Calculated properties

[MACE-MPA-0 (machine-learned potential)] Co-Pt-Cu-Ni compound Co3Pt6CuNi2 (C2/m): formation energy per atom = -0.1 eV per atom
[mTASK] Sr2Ca4TeSeS4 (C2) (remark: doubtful): CBM effective mass = 0.44 m0
[HSE06 hybrid DFT] zinc oxide ZnO (F-43m), -0.8% uniaxial strain parallel to [110]: V/N = 12 Å³/atom; vs measured: unstrained ZnO (P63mc): volume 11.90 Å³/atom (293 K, diffraction)
[DFT-LDA] L12 TiIr3 (Pm-3m), +2% biaxial strain in the (001) plane: V/N = 14 Å³/atom; vs measured: unstrained TiIr3 (Pm-3m): volume 14.21 Å³/atom (diffraction)
[PET-OMat-S (machine-learned potential)] Mo-Au-Al compound MoAu6Al (P4/mmm) (remark: not the ground state): formation energy per atom = 0.1 eV per atom
[PET-OMat-S (machine-learned potential)] HfZr2Au3Ag3Zn3 (Imm2): Voigt–Reuss–Hill shear modulus = 23.04 GPa, Hill-averaged Young's modulus = 64.91 GPa, frequency of the highest optical mode at Γ in the computed cell = 186.1 cm-1, ΔH_mix relative to HfAuAgZn (F-43m) and ZrAuAgZn (F-43m) = -0.161 meV per atom, polycrystalline Poisson's ratio ν (Hill average) = 0.409, polycrystalline P-wave velocity = 3.627 km s⁻¹
[HSE06 hybrid DFT] AgGa3As2Te2 (P-4m2) (remark: without LO-TO splitting): highest Γ-point phonon frequency = 262 cm-1
[vdW-DF] D03 Mg3Y (Fm-3m): D(E) averaged from about 0.2 eV below to about 0.2 eV above EF = 0.472 states/eV per atom, avg. Fermi velocity vF = 6.218 10⁵ m/s